Computed values

high quartz (SiO2), +1.6% uniaxial deformation along [0001], cell otherwise fixed / LDA / energy relative to the unstrained cell 1.873 meV/atom / uniaxial stress, positive in tension 3.163 GPa
V-Pd compound VPd (P4/mmm), in the VAu lattice / TM / calculated band gap 0.00 eV
ScPd3 (Pm-3m), on the lattice of CmPd3 / rVV10 / density of states within about 0.4 eV of the Fermi level 0.768 states/eV per atom
La-Au compound LaAu (Pnma) / r2SCAN / volume 27.5 Å³/atom
CuSF (C2/m) / r2SCAN+D3(BJ) / formation energy -0.80 eV/atom
InAlPSb (P2221) / PBEsol / shear modulus (Hill average) 29.30 GPa / Young's modulus (Hill average) 75.51 GPa / Poisson's ratio (Hill average) 0.288 / Vickers hardness (empirical estimate) 4.425 GPa / longitudinal speed of sound in a polycrystal 4.663 km/s
Zr-Pt-Cu compound Zr4PtCu (I422), under biaxial strain of +1% in the (100) plane / r2SCAN / density of states within about 0.2 eV of the Fermi level 0.978 states/eV per atom / energy relative to the unstrained cell 1.429 meV/atom / mean in-plane stress, positive in tension 1.244 GPa
LiScTaCoCu2Al3 (Pm) / HSE06 / volume 15.1 Å³/atom
simple cubic P / HSE06+D3(BJ) / calculated band gap 0.00 eV; vs observed: P (orthorhombic layered black phosphorus, Cmce): band gap 0.3 eV (electrical measurements)
BaSrRh2O6 (barium strontium rhodium oxide) (P3m1), under biaxial strain of +3.6% in the (0001) plane / r2SCAN-L / calculated band gap 0.00 eV
Pd-Cu-Ga compound Pd2CuGa (P4/mmm), under biaxial strain of -1.6% in the (001) plane / HSE06 (remark: doubtful) / mean Fermi velocity 6.837 10⁵ m/s
Zr-Pt-In-Ga compound Zr4PtIn2Ga (I4/mmm) / HSE06 (remark: doubtful: it includes the strain energy of another functional's geometry) / formation energy -0.60 eV/atom
Sn2Cd3SeTe4 (R3m) / PET-OMat-S (machine-learned potential) / volume 29.3 Å³/atom
Lu-Co-Pb compound LuCoPb (P6_3/mmc) / PBEsol+DMFT / largest lasting moment of a d shell in the paramagnet 0.464 μB / largest instantaneous moment of a d shell 1.498 μB / mass enhancement of the quasiparticles 1.742
Ag2GeS3 (Cc), -3% biaxial strain in the (001) plane / PBEsol / energy relative to the unstrained cell 11.43 meV/atom / mean in-plane stress, positive in tension -2.595 GPa
Pt-Pd-Cu compound PtPd2Cu9 (P4/mmm), -3% uniaxial deformation along [100], cell otherwise fixed / r2SCAN / mean distance to the nearest neighbour 2.562 Å / shortest distance from Pd to its first shell of neighbours 2.561 Å / longest distance from Pd to its first shell of neighbours 2.602 Å
NbCrN (niobium chromium nitride) (P4/nmm), (100) plane strained biaxially by +1.6%, remaining dimensions unchanged / PET-OMat-S (machine-learned potential) / energy relative to the unstrained cell 9.816 meV/atom / mean in-plane stress, positive in tension 8.239 GPa
CO2 (Pa-3) / r2SCAN+D4 / calculated band gap 7.51 eV
Ga2ZnIr2Co2Fe (Fmm2) / r2SCAN / density of states within about 0.4 eV of the Fermi level 0.412 states/eV per atom / spin polarisation near the Fermi level -24.04 % / largest spin moment on one atom 3.137 μB / energy relative to the P4mm order 0.269 meV/atom
Ta-Fe-Rh compound TaFeRh6 (P4/mmm) / PBEsol / formation energy -0.31 eV/atom
CaCu2SiTe4 (I-42m) / HSE06 / calculated band gap 1.70 eV
La-In compound LaIn2 (Cmmm), in the CeIn2 lattice / PBEsol / bulk modulus 74 GPa
InZr3C2 (indium zirconium carbide) (P6_3/mmc) / MS-PBEl / density of states within about 0.4 eV of the Fermi level 0.271 states/eV per atom
Mo2NbSe4Te2 (P3m1) / HSE06 (remark: doubtful: it includes the strain energy of another functional's geometry) / formation energy -0.67 eV/atom